* ZnCdAsI (11-20) surface in No. 160, 6.6-Å-thick slab: PBE valence band maximum below the vacuum level 5.3 eV
* CoCu in P-6m2, (11-20) surface, 4.9 Å film: PBE density of electronic states g(E) within roughly 0.2 eV on either side of the Fermi level 1.069 states/eV per atom, spin polarisation in the vicinity of the Fermi level -62.44 %, largest local magnetic moment (spin contribution) 1.892 Bohr magnetons
* BiGa, (110)-oriented film, t ≈ 13 Å, outermost Bi atoms replaced with Sb: PBEsol (remark: doubtful) WF 4.3 eV
* LaCu2Pt3 in Cmmm: WC (remark: doubtful: it includes the strain energy of another functional's geometry) ΔH_mix relative to LaCu5 (P6/mmm) and LaPt5 (P6/mmm) -125.9 meV atom⁻¹
* AlN, neutral interstitial O, supercell of 36 atoms, under nitrogen-rich conditions: PBEsol (remark: doubtful) E_form 1.2 eV
* Sn3In in No. 139: MACE-MPA-0 (machine-learned potential) (remark: doubtful: it relaxed to a cell whose proportions differ from the given one's by over 8%) heat of formation 0.0 eV/atom
* epsilon-Cu3Sn in Pmmn: PBEsol average volume per atom 14 Å^3/atom [lab value: volume 14.05 Å³/atom (diffraction)]
* Cd2Zn2S3Te in P3m1: PBEsol lattice constant a 4.036 angstrom, cell length c 13.56 angstrom, D_calc 5.029 g/cc, nearest-neighbor distance averaged over all atoms 2.438 angstrom, shortest interatomic distance d_min 2.319 angstrom
* Ga2NP in No. 160, neutral Ga vacancy (next to 3 N and 1 P), periodic cell with 28 atoms: optB88-vdW density of electronic states g(E) within roughly 0.4 eV on either side of the Fermi level 0.229 states/eV per atom
* W (311) surface, 6.7-Å-thick slab: PBE density of electronic states g(E) within roughly 0.2 eV on either side of the Fermi level 0.930 states/eV per atom
* ordered Ge0.5Sn0.5O2 in No. 47: r2SCAN (remark: doubtful: it includes the strain energy of another functional's geometry) heat of formation -1.8 eV/atom
* HgS in P63mc, (10-10) surface, 3.6 Å film: revTPSS electron affinity χ 4.1 eV
* BiSbSeTe2 in No. 160, freestanding sheet, 2 monolayers: PBE0@PBE calculated energy band gap 1.1 eV
* ordered Ti0.75Zr0.25O2 in No. 111: PBE average volume per atom 10 Å^3/atom
* ordered WS0.5Se1.5 in No. 12, freestanding sheet, layer count 1: LDA (remark: doubtful) valence band maximum below the vacuum level 5.3 eV
* dyscrasite (Ag3Sb) in No. 25, neutral Ag vacancy (site 1 of 3), periodic cell with 32 atoms: PBE mean radial displacement of the defect's first coordination shell (positive outward) -0.015 angstrom, largest displacement magnitude among host-lattice atoms 0.217 angstrom
* ordered Zr0.25Ti0.75CoSb in No. 215: PBEsol directionally averaged hole effective mass (harmonic mean) 1.257 mₑ, isotropic shear modulus μ (Hill approximation) 82.14 GPa, Hill-averaged Young's modulus 209.3 GPa, highest zone-center phonon frequency of the computed cell 288.9 cm⁻¹, ΔH_mix relative to TiCoSb (F-43m) and ZrCoSb (F-43m) 14.39 meV atom⁻¹, Poisson's ratio (Voigt–Reuss–Hill average) 0.274
* Fe4Cr3TiS8 in No. 164: RPBE (remark: not the ground state; doubtful: it includes the strain energy of another functional's geometry) ΔH_mix relative to TiFeS2 (P-3m1) and CrFeS2 (P-3m1) -0.615 meV atom⁻¹
* Ni5Ag2 in C2/m, (100) surface, 10.2 Å film: PBE magnetization M 0.4 μB/atom
* ordered GaP0.2As0.8 in No. 160: PBE (remark: doubtful: it includes the strain energy of another functional's geometry) heat of formation -0.3 eV/atom
* alpha-quartz SiO2 (0001) surface, 11.0-Å-thick slab: PW91 calculated energy band gap 3.8 eV [lab value: bulk SiO2 (α-quartz, P3121): band gap 8.9 eV]
* HfCaRb2Se4 in No. 12: PBEsol average volume per atom 28 Å^3/atom
* ZnMg4CdSe6 in No. 156: SevenNet-0 (machine-learned potential) bulk modulus B 47 GPa
* ZrS2 (010) surface in No. 14, 9.5-Å-thick slab: PBE0@PBE electron affinity χ 2.5 eV